Simulation summary

At the r2SCAN+rVV10 level, ZrSe2S (space group #11) shows a volume per atom of 23 Å³/atom.
At the DFT-r2SCAN level, V2FeCoP2 (space group #26) shows a volume per atom of 11 Å³/atom.
At the DFT-r2SCAN level, Ti3O5(SeO3) (space group #1) shows a volume per atom of 13 Å³/atom.
According to DFT-r2SCAN, MgZrZnSn (space group #47) has a volume per atom of 20 Å³/atom.
At the DFT-r2SCAN level, Sc3AlO (space group #63) shows a volume per atom of 17 Å³/atom.
At the DFT-r2SCAN level, RhPt2Cu (space group #166) shows a volume per atom of 14 Å³/atom.
According to DFT-r2SCAN, Ag3Ga3Sn (space group #194) has a volume per atom of 20 Å³/atom.
At the DFT-r2SCAN level, Ba2ZnSi2 (space group #12) shows a volume per atom of 28 Å³/atom.
According to r2SCAN+U+rVV10, RbCuInBr6 (space group P1) has a volume per atom of 32 Å³/atom.
According to DFT-r2SCAN, Mg2Sc3VS8 (space group #166) has a volume per atom of 21 Å³/atom.
At the DFT-r2SCAN level, NbFe4Ir (space group F-43m) shows a volume per atom of 13 Å³/atom.
At the r2SCAN+rVV10 level, SmPaSe4 (space group #12) shows a volume per atom of 31 Å³/atom.
According to r2SCAN+U, CsTlPuO4 (space group #74) has a volume per atom of 22 Å³/atom.
At the DFT-r2SCAN level, La4AsN2 (space group #63) shows a volume per atom of 23 Å³/atom.
According to DFT-r2SCAN, Pd5GaSi (space group #123) has a volume per atom of 15 Å³/atom.
According to DFT-r2SCAN, Sr4Zn3Ga (space group #25) has a volume per atom of 31 Å³/atom.
According to DFT-r2SCAN, Ti3Ni2Rh2 (space group C2/m) has a volume per atom of 14 Å³/atom.
At the DFT-r2SCAN level, ScNi2Ge2 (space group #129) shows a volume per atom of 15 Å³/atom.
At the r2SCAN+rVV10 level, RbAcSn2Cl8 (space group #2) shows a volume per atom of 28 Å³/atom.
At the DFT-r2SCAN level, MgMn4Pd5 (space group Pmmm) shows a volume per atom of 15 Å³/atom.
At the DFT-r2SCAN level, CrFe3As4 (space group Pm) shows a volume per atom of 15 Å³/atom.
According to DFT-r2SCAN, Zr2SnSb2 (space group #127) has a volume per atom of 24 Å³/atom.
At the DFT-r2SCAN level, FrTa(PO4)2 (space group #12) shows a volume per atom of 17 Å³/atom.
At the r2SCAN+rVV10 level, C10H22O2 (space group #14) shows a volume per atom of 7 Å³/atom.
At the DFT-r2SCAN level, ScAm6O12 (space group R-3) shows a volume per atom of 14 Å³/atom.
At the r2SCAN+rVV10 level, ZnAmCl4 (space group I41/a) shows a volume per atom of 24 Å³/atom.
According to r2SCAN+rVV10, C16H9N3O2 (space group #9) has a volume per atom of 10 Å³/atom.
According to DFT-r2SCAN, V4Co5 (space group #139) has a volume per atom of 12 Å³/atom.
At the DFT-r2SCAN level, Mn2Pd3Au4 (space group #12) shows a volume per atom of 16 Å³/atom.
According to DFT-r2SCAN, Mg2ScNb3N6 (space group C2/m) has a volume per atom of 11 Å³/atom.
According to r2SCAN+rVV10, SrSn5Te6 (space group C2/m) has a volume per atom of 33 Å³/atom.
As measured, MgH2 (P42/mnm) has a volume of 10.27 Å³/atom (diffraction). At the DFT-r2SCAN level, gamma-MgH2 (space group Pbcn) shows a volume per atom of 10 Å³/atom.